Computed values

MnAsTe2 (space group R-3m) (2 + 2 superlattice) was studied in PBEsol+DMFT, where its maximum long-time d-shell magnetic moment in the paramagnetic phase equals 3.764 μB and its largest instantaneous d-electron local moment equals 3.871 μB.

Within GGA-PBEsol, ZrTa3AlSn (space group Aem2) (1 + 1 superlattice) is found to have a ΔHf of 0.0 eV per atom.

Within PET-OMat-S (machine-learned potential), Mo2IrCo (space group I4/mmm, no. 139) is found to have a mean atomic volume of 14 Å3/atom.

Within LDA, a nanosheet of WSTe (two layers, parallel, S over W) (remark: doubtful) is found to have a WF of 3.2 eV.

β1-Ni3Si was studied in r²SCAN, where its cell parameter a equals 3.466 angstrom, its theoretical density equals 8.142 g/cm^3, its mean NN distance equals 2.451 angstrom and its average distance from Si to its 12 nearest neighbors equals 2.451 angstrom. In the lab, it shows a = 3.5 Å (L1_2) and a density of 7.857 g/cm³ (X-ray).

Within RPA@r2SCAN, ScPtPdZn (space group I-4m2) is found to have a ΔHf of -0.9 eV per atom.

AgCuAlGaSe2Te2 (space group P2, no. 3) (2 + 2 superlattice) was studied in HSE, where its theoretical band gap Eg equals 1.6 eV.

IrRuO4 (space group P21, no. 4) (2 + 2 superlattice) was studied in GGA-PBEsol, where its electronic density of states near the Fermi level (within about 0.4 eV) equals 0.543 states/eV per atom.

Within MS-B86bl, TiWRu6Al4 (space group Pmmm, no. 47) (1 + 1 superlattice) is found to have an electronic density of states near the Fermi level (within about 0.4 eV) of 0.472 states/eV per atom.

Lu3PbC (space group Pm-3m, no. 221) was studied in WC, where its electronic density of states near the Fermi level (within about 0.4 eV) equals 0.421 states/eV per atom.

Within GGA-PBEsol, MoNi3 (space group P4/mmm, no. 123) is found to have a ΔHf of 0.0 eV per atom.

IrIn2Sn2 (space group P4/nbm) (2 + 2 superlattice) was studied in GGA-PBEsol, where its mean atomic volume equals 23 Å3/atom.

Within ωB97X, GeZrO3 (space group R3m, no. 160) is found to have a theoretical band gap Eg of 9.4 eV.

FeCoRuGe (space group F-43m) (1 + 1 superlattice) was studied in LDA, where its total magnetic moment per atom equals 1.2 μB/atom. Experimentally, FeCoRuGe (F-43m) has a saturation moment per atom of 1.25 μB (5 K, isothermal magnetisation).

K2BiSbS2Te2 (space group Pm, no. 6) (3 + 3 superlattice) was studied in GGA-PBEsol, where its theoretical density equals 4.969 g/cm^3, its mean NN distance equals 2.925 angstrom, its cell parameter a equals 8.083 angstrom, its lattice parameter b equals 4.273 angstrom, its unit-cell parameter c equals 21.17 angstrom and its angle between the a and c axes of the conventional cell equals 93.09 deg.

Ti6ZnSn (space group P4/mmm, no. 123) (1 + 1 superlattice) was studied in r²SCAN, where its ΔHf equals -0.2 eV per atom.

Y2CdAg (space group Fm-3m, no. 225) was studied in PET-OMAD-S (machine-learned potential), where its mean atomic volume equals 24 Å3/atom.

Within r²SCAN, MgCdTe2 (space group C2/m, no. 12) is found to have an average distance from Te to its 6 nearest neighbors of 3.012 angstrom.

Within HSE, Ba2H2O2BrCl (space group P3m1) (1 + 1 superlattice) is found to have a theoretical density of 3.839 g/cm^3, a mean NN distance of 1.913 angstrom, a cell parameter a of 4.459 angstrom, a unit-cell parameter c of 10.65 angstrom, an average distance from Br to its 13 nearest neighbors of 3.487 angstrom and an average distance from Cl to its 13 nearest neighbors of 3.368 angstrom.

Sr2Al2Sn3 (space group C2/m) was studied in r²SCAN, where its theoretical density equals 4.997 g/cm^3, its mean NN distance equals 3.029 angstrom, its cell parameter a equals 11.86 angstrom, its lattice parameter b equals 4.472 angstrom, its unit-cell parameter c equals 7.749 angstrom and its angle between the a and c axes of the conventional cell equals 108.8 deg.

Within CAM-B3LYP, GeSe2 (space group I-42d, no. 122) is found to have a mean atomic volume of 29 Å3/atom.

Within HSE, Sr2MnZnO2S2 (space group P3m1, no. 156) (remark: doubtful: the result may have an error that comes from the set-up or the analysis) is found to have a strong-absorption onset (α = 10 μm⁻¹) of 4.583 eV.

Within r²SCAN, IrPtAl2 (space group R-3m) (2 + 2 superlattice) is found to have an electronic density of states near the Fermi level (within about 0.4 eV) of 0.435 states/eV per atom.

Within r²SCAN, NiSi2 (space group Fm-3m, no. 225) is found to have a cell parameter a of 5.386 angstrom, a theoretical density of 4.883 g/cm^3, a mean NN distance of 2.332 angstrom and an average distance from Si to its 4 nearest neighbors of 2.332 angstrom. As measured, it has a = 5.406 Å (cubic Fm-3m, diffraction) and a density of 4.803 g/cm³ (cubic).